Calculated properties

We ran DFT (r2SCAN) on tetragonal ordered Ge0.2Si0.8 (I41/a, No. 88) and found that its average volume per atom is 20.6 A^3/atom.

When hexagonal TiUPa (P-6m2, No. 187) is calculated with DFT (r2SCAN), the average volume per atom is 19.9 A^3/atom.

When monoclinic Fe3Na2O8 (C2/m, No. 12) is calculated with DFT (r2SCAN), the average volume per atom is 11.1 A^3/atom.

We ran DFT (PBE) on monoclinic MnZnGd2O6 (P21/c, No. 14) and found that its average volume per atom is 11.5 A^3/atom.

We ran DFT (r2SCAN) on LiNiCdIn (F-43m) and found that its average volume per atom is 15.8 A^3/atom.

We ran hybrid DFT (HSE06) on triclinic Mn2OF5 (P1, No. 1) and found that its average volume per atom is 12.0 A^3/atom.

When KNi2S3 (R-3m) is calculated with r²SCAN+rVV10, the average volume per atom is 19.7 A^3/atom.

We ran DFT (r2SCAN) on monoclinic lithium indium chloride (Li3InCl6) (C2, No. 5) and found that its average volume per atom is 22.0 A^3/atom.

When trigonal SrBaH3Cl (P3m1, No. 156) is calculated with r²SCAN+rVV10, the average volume per atom is 18.4 A^3/atom.

We ran DFT (r2SCAN) on monoclinic lithium hexafluoroferrate (Li3FeF6) (C2/m, No. 12) and found that its average volume per atom is 10.1 A^3/atom.

When cubic NiLi3H6 (Fm-3m, No. 225) is calculated with DFT (r2SCAN), the average volume per atom is 7.4 A^3/atom.

When Cu2Sb (P4/nmm) is calculated with r²SCAN+D4, the average volume per atom is 15.9 A^3/atom. In experiments on it, the volume is 16.28 Å³/atom (diffraction).